crystal & space group & system & functional & remark & result & experiment \\
\hline
monoclinic In$_5$P$_2$As$_3$ & C2, no. 5 & P-site N ($\mathrm{N_{P}}$), 1 in 6 & DD-RSH-CAM & - & calculated largest energy gap near the Fermi level 0.429 eV; calculated energy separation between the highest filled and lowest empty states 0.429 eV & In5P2As3 (alloy, F-43m): band gap = 0.79 eV (film, 77 K, photoluminescence) \\
orthorhombic silicon(IV) oxide & Ibam, no. 72 & - & evGW0@r²SCAN & - & calculated largest energy gap near the Fermi level 9.138 eV; calculated energy separation between the highest filled and lowest empty states 9.138 eV & SiO2 (amorphous, fused silica): band gap = 9.0 eV (298 K) \\
Y3Sc4N7 & R-3m & - & MN12-SX & - & calculated largest energy gap near the Fermi level 1.167 eV; calculated energy separation between the highest filled and lowest empty states 1.167 eV & - \\
Ba2LaTaO6 & R-3 & - & HSE06 hybrid DFT & - & calculated largest energy gap near the Fermi level 5.176 eV; calculated energy separation between the highest filled and lowest empty states 5.176 eV & - \\
Tl2CdGeSe4 & I-42m & neutral Ge-on-Se antisite, 32-atom cell & OFR2 & - & calculated largest energy gap near the Fermi level 0.255 eV; calculated energy separation between the highest filled and lowest empty states 0.131 eV & undoped Tl2CdGeSe4 (tetragonal, I-42m): band gap = 1.71 eV \\
orthorhombic Ga$_7$P$_3$As$_4$ & Imm2, no. 44 & Ga-site Be ($\mathrm{Be_{Ga}}$) (site 4 of 7), 1 in 14 & mBEEF & - & calculated largest energy gap near the Fermi level 1.562 eV; calculated energy separation between the highest filled and lowest empty states 0.000 eV & - \\
triclinic BaLaZnNbO$_6$ & P1, no. 1 & neutral O vacancy defect ($\mathrm{v_{O}}$) (site 2 of 6), 40-atom cell & r²SCAN+rVV10 & - & calculated largest energy gap near the Fermi level 1.815 eV; calculated energy separation between the highest filled and lowest empty states 1.815 eV & - \\
chalcopyrite AgGaS2 & I-42d & In substituting for Ga, 1 in 8 & r2SCAN meta-GGA & - & calculated largest energy gap near the Fermi level 1.457 eV; calculated energy separation between the highest filled and lowest empty states 1.457 eV & undoped AgGaS2 (chalcopyrite, I-42d): band gap = 2.64 eV (298 K, direct) \\
hexagonal Bi$_2$Ge$_3$O$_9$ & P6$_3$/m, no. 176 & Bi-site Ti ($\mathrm{Ti_{Bi}}$), 1 in 4 & r²SCAN+D3(BJ)-ATM & - & calculated largest energy gap near the Fermi level 2.351 eV; calculated energy separation between the highest filled and lowest empty states 1.248 eV & - \\
herzenbergite (stannous sulfide) & - & Sn-site Nb ($\mathrm{Nb_{Sn}}$), 1 in 16 & HSE06 hybrid DFT & - & calculated largest energy gap near the Fermi level 0.487 eV; calculated energy separation between the highest filled and lowest empty states 0.487 eV; total magnetic moment per cell 3 μB; highest spin magnetic moment among all atomic sites 1.800 μB & undoped SnS (orthorhombic, Pnma): band gap = 1.1 eV (approximate) \\
hexagonal Pb$_7$F$_{12}$Cl$_2$ & P$\bar{6}$, no. 174 & neutral Pb vacancy defect ($\mathrm{v_{Pb}}$) (next to 7 F), 42-atom cell & vdW-DF3-opt1 & doubtful & calculated largest energy gap near the Fermi level 2.543 eV & - \\
tetragonal SbVO$_4$ & I4$_1$md, no. 109 & neutral O vacancy defect ($\mathrm{Va_{O}}$) (next to 2 Sb and 1 V), 24-atom cell & HSE06 hybrid DFT & - & calculated largest energy gap near the Fermi level 0.284 eV; calculated energy separation between the highest filled and lowest empty states 0.260 eV; total magnetic moment per cell 6 μB; highest spin magnetic moment among all atomic sites 1.627 μB & - \\
monoclinic BeGePAs & Cc, no. 9 & P-site Sb ($\mathrm{Sb_{P}}$), 1 in 8 & r2SCAN meta-GGA & - & calculated largest energy gap near the Fermi level 0.826 eV; calculated energy separation between the highest filled and lowest empty states 0.826 eV & - \\
monoclinic Cd$_3$S$_2$Te & Cm, no. 8 & S-site Se ($\mathrm{Se_{S}}$) (site 4 of 4), 1 in 12 & r²SCAN+D3(BJ)-ATM & - & calculated largest energy gap near the Fermi level 1.084 eV; calculated energy separation between the highest filled and lowest empty states 1.084 eV & - \\
beta-NiB$_4$O$_7$ & - & B-site Al ($\mathrm{Al_{B}}$) (site 2 of 2), 1 in 16 & DD-r²SCANH & doubtful & calculated largest energy gap near the Fermi level 6.604 eV & - \\
trigonal In$_4$Ga$_4$S$_3$Se$_5$ & P3m1, no. 156 & neutral S antisite on the Se site ($\mathrm{S_{Se}}$) (site 1 of 5), 48-atom cell & HSE06+D3(BJ) & - & calculated largest energy gap near the Fermi level 1.489 eV; calculated energy separation between the highest filled and lowest empty states 1.489 eV & - \\